Simulation summary

Crystal  Space group  Case  experimental value  Method  Volume [Å³ per atom]
Sc2HfRu2  P-3m1  -  -  PBEsol  19.0
Cd2BeSeTe2  Imm2  -  -  r²SCAN+D4+SOC  28.2
TaMo  Cmme, orthorhombic  -  -  r2SCAN  16.7
InTlBi2  I-42d  -  -  HSE06  39.6
KRbZrClI3Br2  P1  -  -  LDA  33.8
Ba4GeAs  P4/mmm, tetragonal  -  -  HSE06  41.8
PoO2  Fm-3m, cubic  +2% isotropic strain within the (001) plane  unstrained PoO2 (Fm-3m): volume = 15.33 Å³/atom (diffraction)  PET-MAD-S 1.6+D3(BJ) (machine-learned potential)  13.8
Cs2LiAlCl6  Fm-3m, cubic  at a pressure of 1 GPa  -  r2SCAN  24.8
TaNiGa  F-43m  -  -  HSE06  15.4
double perovskite NaBa2O6I  -  -  -  PBEsol  14.3
MgCdZn4S6  P3m1, trigonal  -  -  PBEsol  20.6
Ag3PS4  Pmn21  -0.5% biaxial strain in the (100) plane  unstrained Ag3PS4 (Pmn21): volume = 21.32 Å³/atom (diffraction)  PET-MAD-S 1.6 (machine-learned potential)  21.2